Within PBEsol on HSE06 bands with spin–orbit coupling, TiSnS4 [P-3m1] (+0.75% biaxial strain in the (0001) plane) is found to have an electron mobility averaged over all directions at 300 K of 14.59 cm²/Vs, an electron mobility at 300 K averaged over directions in the strained plane of 19.78 cm²/Vs, a μe at 300 K (⊥ strained plane) of 4.217 cm²/Vs, a directionally averaged hole mobility at 300 K of 20.35 cm²/Vs, an in-plane averaged hole mobility μh (strained plane, T = 300 K) of 13.41 cm²/Vs and a hole drift mobility perpendicular to the plane of strain (T = 300 K) of 34.24 cm²/Vs. Within PBEsol on HSE06 bands with spin–orbit coupling, InGaZnO4 [R3m] is found to have an electron mobility averaged over all directions at 300 K of 327.8 cm²/Vs, a basal-plane electron mobility at 300 K of 348.0 cm²/Vs and an electron mobility μe in the c direction at 300 K of 287.5 cm²/Vs. As measured, InGaZnO4 (amorphous) has an electron mobility of 19 cm²/(V s) (Hall mobility, high-quality film, annealed at 400 C) and an electron mobility of 15 cm²/(V s) (Hall mobility, high-quality film, as deposited, 3-5e19 carriers per cm3). Within PBEsol on HSE06 bands with spin–orbit coupling, InGaAl2N4 [I-42m] is found to have an electron mobility averaged over all directions at 300 K of 909.3 cm²/Vs, a basal-plane electron mobility at 300 K of 951.2 cm²/Vs, an electron mobility μe in the c direction at 300 K of 825.7 cm²/Vs, an electron mobility at 300 K averaged over directions in the strained plane of 951.2 cm²/Vs, a μe at 300 K (⊥ strained plane) of 825.7 cm²/Vs and a directionally averaged hole mobility at 300 K of 58.93 cm²/Vs. Within PBEsol on HSE06 bands with spin–orbit coupling, ordered In0.5Ga0.5N [P-4m2] is found to have an electron mobility averaged over all directions at 300 K of 3213 cm²/Vs, a basal-plane electron mobility at 300 K of 3330 cm²/Vs, an electron mobility μe in the c direction at 300 K of 2979 cm²/Vs, a directionally averaged hole mobility at 300 K of 126.1 cm²/Vs, a mobility of holes parallel to the basal plane at T = 300 K of 133.9 cm²/Vs and a hole mobility parallel to c at T = 300 K of 110.4 cm²/Vs. ordered Sc0.5Al0.5N [P4/mmm] (-0.8% biaxial strain in the (001) plane) was studied in PBEsol on HSE06 bands with spin–orbit coupling, where its electron mobility averaged over all directions at 300 K equals 329.4 cm²/Vs, its electron mobility at 300 K averaged over directions in the strained plane equals 467.2 cm²/Vs, its μe at 300 K (⊥ strained plane) equals 53.83 cm²/Vs, its directionally averaged hole mobility at 300 K equals 209.8 cm²/Vs, its in-plane averaged hole mobility μh (strained plane, T = 300 K) equals 274.2 cm²/Vs and its hole drift mobility perpendicular to the plane of strain (T = 300 K) equals 81.10 cm²/Vs. cooperite (PtS) was studied in PBEsol on HSE06 bands with spin–orbit coupling, where its electron mobility averaged over all directions at 300 K equals 389.5 cm²/Vs, its basal-plane electron mobility at 300 K equals 266.7 cm²/Vs and its electron mobility μe in the c direction at 300 K equals 635.1 cm²/Vs. zinc-blende CdSe [F-43m] (-3% biaxial strain in the (111) plane) was studied in PBEsol on HSE06 bands with spin–orbit coupling, where its electron mobility averaged over all directions at 300 K equals 814.6 cm²/Vs, its electron mobility at 300 K averaged over directions in the strained plane equals 792.9 cm²/Vs, its μe at 300 K (⊥ strained plane) equals 858.1 cm²/Vs, its directionally averaged hole mobility at 300 K equals 85.19 cm²/Vs, its in-plane averaged hole mobility μh (strained plane, T = 300 K) equals 108.9 cm²/Vs and its hole drift mobility perpendicular to the plane of strain (T = 300 K) equals 37.86 cm²/Vs. In experiments on unstrained CdSe (zincblende, F-43m), the hole mobility is 10 cm²/(V s) (intrinsic). In experiments on unstrained CdSe (β, F-43m), the electron mobility is 500 cm²/(V s) (single crystal, 300 K, largest measured, nearly pure). ordered Ga0.5Al0.5N [R3m] was studied in PBEsol on HSE06 bands with spin–orbit coupling, where its electron mobility averaged over all directions at 300 K equals 1430 cm²/Vs, its basal-plane electron mobility at 300 K equals 1423 cm²/Vs, its electron mobility μe in the c direction at 300 K equals 1444 cm²/Vs, its directionally averaged hole mobility at 300 K equals 65.32 cm²/Vs, its mobility of holes parallel to the basal plane at T = 300 K equals 89.66 cm²/Vs and its hole mobility parallel to c at T = 300 K equals 16.65 cm²/Vs. Measurements on Ga0.5Al0.5N (alloy, P63mc) find an electron mobility of 74 cm²/(V s) (film, 4.4e+18 carriers per cm³, n-type, Si-In co-doped) and an electron mobility of 33.6 cm²/(V s) (film, doped, 1.4e+18 carriers per cm³, 295 K, Hall mobility, van der Pauw Hall effect). Measurements on Ga0.5Al0.5N (alloy, wurtzite, P63mc) find a hole mobility of 2.7 cm²/(V s) (film, 2.2e+17 carriers per cm³, p-type, Mg-doped, on AlN/sapphire template). Within PBEsol on HSE06 bands with spin–orbit coupling, RbKMg2P2 [P4mm] is found to have an electron mobility averaged over all directions at 300 K of 228.7 cm²/Vs, a basal-plane electron mobility at 300 K of 247.6 cm²/Vs, an electron mobility μe in the c direction at 300 K of 190.9 cm²/Vs, a directionally averaged hole mobility at 300 K of 14.31 cm²/Vs, a mobility of holes parallel to the basal plane at T = 300 K of 19.91 cm²/Vs and a hole mobility parallel to c at T = 300 K of 3.121 cm²/Vs. CsAgS [P4/nmm] was studied in PBEsol on HSE06 bands with spin–orbit coupling, where its electron mobility averaged over all directions at 300 K equals 94.57 cm²/Vs, its basal-plane electron mobility at 300 K equals 99.83 cm²/Vs and its electron mobility μe in the c direction at 300 K equals 84.06 cm²/Vs. Within PBEsol on HSE06 bands with spin–orbit coupling, AlBN2 [P-4m2] is found to have an electron mobility averaged over all directions at 300 K of 460.8 cm²/Vs, a basal-plane electron mobility at 300 K of 463.1 cm²/Vs and an electron mobility μe in the c direction at 300 K of 456.3 cm²/Vs. LiZrRhSn [F-43m] (-1.5% biaxial strain in the (001) plane) was studied in PBEsol on HSE06 bands with spin–orbit coupling, where its electron mobility averaged over all directions at 300 K equals 10.90 cm²/Vs, its electron mobility at 300 K averaged over directions in the strained plane equals 12.42 cm²/Vs, its μe at 300 K (⊥ strained plane) equals 7.862 cm²/Vs, its directionally averaged hole mobility at 300 K equals 27.89 cm²/Vs, its in-plane averaged hole mobility μh (strained plane, T = 300 K) equals 30.64 cm²/Vs and its hole drift mobility perpendicular to the plane of strain (T = 300 K) equals 22.38 cm²/Vs. Within PBEsol on HSE06 bands with spin–orbit coupling, B4N3P [Pm] (remark: doubtful) is found to have an electron mobility averaged over all directions at 300 K of 659.0 cm²/Vs. InGaSSe [Cm] (-0.75% biaxial strain in the (001) plane) was studied in PBEsol on HSE06 bands with spin–orbit coupling, where its electron mobility averaged over all directions at 300 K equals 186.1 cm²/Vs, its electron mobility at 300 K averaged over directions in the strained plane equals 208.5 cm²/Vs, its μe at 300 K (⊥ strained plane) equals 141.2 cm²/Vs, its directionally averaged hole mobility at 300 K equals 59.43 cm²/Vs, its in-plane averaged hole mobility μh (strained plane, T = 300 K) equals 77.17 cm²/Vs and its hole drift mobility perpendicular to the plane of strain (T = 300 K) equals 23.95 cm²/Vs. GaAl3N4 [C2/m] was studied in PBEsol on HSE06 bands with spin–orbit coupling, where its electron mobility averaged over all directions at 300 K equals 539.6 cm²/Vs, its electron mobility at 300 K averaged over directions in the strained plane equals 480.2 cm²/Vs and its μe at 300 K (⊥ strained plane) equals 658.3 cm²/Vs. When Al0.75Ga0.25N (alloy, P63mc) is measured, the electron mobility is 26 cm²/(V s) (film, 5.6e+18 carriers per cm³, n-type, Si-doped). LiScC [F-43m] (-1% uniaxial strain along [111]) was studied in PBEsol on HSE06 bands with spin–orbit coupling, where its electron mobility averaged over all directions at 300 K equals 262.4 cm²/Vs, its μn (∥ stress, 300 K) equals 255.1 cm²/Vs, its electron mobility μe at 300 K averaged over directions normal to the stress axis equals 266.1 cm²/Vs, its directionally averaged hole mobility at 300 K equals 62.26 cm²/Vs, its μp (∥ stress, 300 K) equals 97.26 cm²/Vs and its 300 K mobility of holes averaged over directions perpendicular to the stress equals 44.76 cm²/Vs. ordered Sc0.5In0.5N [I41/amd] (+1.5% biaxial strain in the (001) plane) was studied in PBEsol on HSE06 bands with spin–orbit coupling, where its electron mobility averaged over all directions at 300 K equals 663.9 cm²/Vs, its electron mobility at 300 K averaged over directions in the strained plane equals 516.4 cm²/Vs, its μe at 300 K (⊥ strained plane) equals 959.0 cm²/Vs and its directionally averaged hole mobility at 300 K equals 76.67 cm²/Vs. Within PBEsol on HSE06 bands with spin–orbit coupling, Be2SSe [P-4m2] (-0.8% uniaxial strain along [110]) is found to have an electron mobility averaged over all directions at 300 K of 648.4 cm²/Vs, a μn (∥ stress, 300 K) of 518.0 cm²/Vs, an electron mobility μe at 300 K averaged over directions normal to the stress axis of 713.6 cm²/Vs, a directionally averaged hole mobility at 300 K of 268.5 cm²/Vs, a μp (∥ stress, 300 K) of 294.7 cm²/Vs and a 300 K mobility of holes averaged over directions perpendicular to the stress of 255.5 cm²/Vs. HfSi3C4 [Amm2] was studied in PBEsol on HSE06 bands with spin–orbit coupling, where its electron mobility averaged over all directions at 300 K equals 715.3 cm²/Vs and its directionally averaged hole mobility at 300 K equals 62.33 cm²/Vs. Within PBEsol on HSE06 bands with spin–orbit coupling, SnSi3 [R3m] (-0.8% biaxial strain in the (0001) plane) (remark: doubtful) is found to have an electron mobility averaged over all directions at 300 K of 692.2 cm²/Vs and an electron mobility at 300 K averaged over directions in the strained plane of 689.4 cm²/Vs. Within PBEsol on HSE06 bands with spin–orbit coupling, YSc2AlN4 [Pm] is found to have an electron mobility averaged over all directions at 300 K of 57.74 cm²/Vs and a directionally averaged hole mobility at 300 K of 62.54 cm²/Vs. Within PBEsol on HSE06 bands with spin–orbit coupling, zinc-blende MgTe (-3.6% uniaxial strain along [001]) is found to have an electron mobility averaged over all directions at 300 K of 440.7 cm²/Vs, a μn (∥ stress, 300 K) of 435.3 cm²/Vs, an electron mobility μe at 300 K averaged over directions normal to the stress axis of 443.4 cm²/Vs, a directionally averaged hole mobility at 300 K of 46.34 cm²/Vs, a μp (∥ stress, 300 K) of 60.70 cm²/Vs and a 300 K mobility of holes averaged over directions perpendicular to the stress of 39.16 cm²/Vs. Within PBEsol on HSE06 bands with spin–orbit coupling, ordered Si0.5Ge0.5 [Pmma] (at 3 GPa) (remark: doubtful) is found to have an electron mobility averaged over all directions at 300 K of 710.2 cm²/Vs and a directionally averaged hole mobility at 300 K of 2837 cm²/Vs. Within PBEsol on HSE06 bands with spin–orbit coupling, SiC [P42/mnm] (+1.6% biaxial strain in the (001) plane) is found to have an electron mobility averaged over all directions at 300 K of 1444 cm²/Vs and an electron mobility at 300 K averaged over directions in the strained plane of 1599 cm²/Vs. In experiments on unstrained SiC (6H, P63mc), the electron mobility is 380 cm²/(V s).